DFT results

When CaGa2O4 (#33) is calculated with HSEsol, the computed direct band gap is 4.90 eV. We ran r2SCAN with independent particles and HSE06's gap, at long wavelengths on Li2GeO3 (Cmc21) (on the r2SCAN structure) and found that its refractive index n is 1.67 and its n_max − n_min is 0.0279. Experiment gives it a refractive index of 1.7 (at 589 nm). We ran PBE+D3 on Ba2ZnSi2O7 (#15) and found that its V/N is 15 Å3/atom. Measurements on it find a volume of 14.81 Å³/atom (293 K, diffraction). We ran vdW-DF-cx on CeCu2Si2 (#139) and found that its second-order elastic constant C33 is 201 GPa, its second-order elastic constant C44 is 93.8 GPa and its second-order elastic constant C66 is 71.8 GPa.